Compound & Symmetry & System & Method & Remark & Result & lab value \\
\hline
Na$_{2}$Ca$_{2}$N & P$\bar{3}$m1, no. 164 & - & r2SCAN+rVV10 & - & theoretical density 1.64 g/cm³; energy above the lowest-energy combination of other phases 14 meV/atom; cohesion energy 2.84 eV per atom; electronic DOS g(E$_{F}$) 0.34 per eV per atom & - \\
Ca3HfSi2O9 & P21/c & - & r²SCAN & - & volume per atom 13.0 A^3/atom & volume 12.97 Å³/atom (diffraction) \\
Zr3O2 & Amm2 & - & PBEsol & - & shear elastic modulus 84 GPa; elastic modulus (E) 215 GPa & - \\
ScGa2RhO6 & Cm & (010) surface & r²SCAN & - & surface energy γ 1.87 J/m² & - \\
KTl$_{6}$In$_{7}$S$_{14}$ & R$\bar{3}$, no. 148 & temperature: 600, bands: hse06, doping: 19 & Boltzmann transport at a constant relaxation time (r2SCAN's bands fitted to HSE06's, with spin-orbit coupling) & - & Seebeck coefficient at 600 K and an electron concentration of 10¹⁹ cm⁻³ in the constant relaxation time approximation -390 μV K⁻¹; conductivity mass of electrons (n = 10¹⁹ cm⁻³, T = 600 K) 0.39 m_e; electron Fermi-surface complexity factor (carrier density 10¹⁹ cm⁻³, T = 600 K) 4.3; maximum n-type power factor at 600 K (τ = 10 fs) 31.3 μW/(cm K²); maximum n-type power factor along the best axis at 600 K (τ = 10 fs) 39.2 μW/(cm K²); peak σS² along the most favorable axis relative to σS² along the least favorable axis at equal n-type doping (600 K) 1.4 & - \\
Hf$_{7}$Ti$_{2}$O$_{9}$ & P$\bar{6}$2m, no. 189 & - & r2SCAN+U & the magnetic order is undecided & magnetic moment per atom 0.00 μB/atom & - \\
Zr$_{4}$O$_{5}$N$_{2}$ & I4cm, no. 108 & - & DD-RSH-CAM with spin-orbit coupling & - & calculated E$_{g}$^dir − E$_{g}$ (DD-RSH-CAM) 0.17 eV & - \\
CuAu$_{2}$TaTe$_{4}$ & P4$_{2}$/n, no. 86 & - & HSE06 & - & calculated minimum direct band gap 1.55 eV & - \\
V$_{6}$NiBe & Pm$\bar{3}$, no. 200 & - & r²SCAN & - & theoretical density 6.31 g/cm³; energy above the lowest-energy combination of other phases 28 meV/atom; cohesion energy 4.66 eV per atom; electronic DOS g(E$_{F}$) 1.35 per eV per atom & - \\
gold & P$\bar{3}$c1, no. 165 & - & r²SCAN & - & volume per atom 17.8 A^3/atom & Au (Fm-3m): volume 16.88 Å³/atom (293 K, diffraction) \\
cobalt rhodium oxide & P2$_{1}$/m, no. 11 & - & r2SCAN+U & - & bulk elastic modulus 192 GPa & - \\
GaGe2Si4As & R3m & - & HSE06 & - & calculated energy band gap 1.06 eV & - \\